Rh3GaAs2 (space group P2_1/m, no. 11)
functional: r2SCAN+rVV10
density: 9.55 g/cm³
energy above competing phases: 48 meV/atom
cohesive energy: 5.00 eV/atom
states at Fermi level: 0.30 per eV per atom

Li12Mg5Zn4S15 (space group Imm2, no. 44)
functional: r²SCAN
density: 2.39 g/cm³
energy above competing phases: 23 meV/atom
cohesive energy: 3.57 eV/atom

Li2Ni2Ga3 (space group Cmmm)
functional: r²SCAN
net magnetic moment: 0.00 μB/atom

tetragonal thallium indium diselenide
functional: HSE06
theoretical least direct gap: 1.11 eV
theoretical band gap with spin-orbit coupling: 0.90 eV
measured: smallest direct gap = 1.36 eV (TlSe type, single crystal, forbidden direct transition fit, optical absorption), band gap = 1.18 eV (300 K, optical absorption edge)

Sc2Hf3N6 (space group C2/m)
functional: HSE06
theoretical least direct gap: 2.14 eV
theoretical band gap with spin-orbit coupling: 1.38 eV

wolframite-type gallium niobate
functional: HSE06
volume: 10.6 Å³/atom
measured: GaNbO4 (C2): volume = 12.59 Å³/atom (diffraction)

diarsenic trisulfide (As2S3) (space group R-3m, no. 166)
functional: vdW-DF-cx
barrier to sliding: 2.19 meV/Å²
barrier to sliding, at the harder gap if there are two: 2.19 meV/Å²

Tc3NiPd2 (space group P21/m)
functional: r²SCAN
formation energy: -0.05 eV/atom

RbIn31 (space group I4/mmm, no. 139), (201) surface plane
functional: PBEsol
work function: 3.55 eV

Y2CoOs3Si4 (space group C222, no. 21)
functional: r²SCAN
volume: 16.2 Å³/atom

W2Mo7Se5S61 (space group P1, no. 1)
functional: HSE06+D3
theoretical band gap: 2.37 eV

FeAl8(AsO4)9 (space group C2)
functional: r2SCAN+U
shear modulus: 25 GPa
Young's modulus: 61 GPa

SnGe3(SeO3)8 (space group P21/c)
functional: r2SCAN+rVV10
net magnetic moment: 0.00 μB/atom

CuPt-ordered Ga2SbAs (space group R3m, no. 160)
functional: HSE06
theoretical band gap: 0.10 eV
measured: GaAs0.5Sb0.5 (alloy, F-43m): band gap = 0.81 eV

Ge5SeS4 (space group C2/m, no. 12)
functional: HSEsol
theoretical band gap: 0.00 eV

CaAg2O4 (space group C2/c, no. 15)
functional: r²SCAN
formation energy: -0.98 eV/atom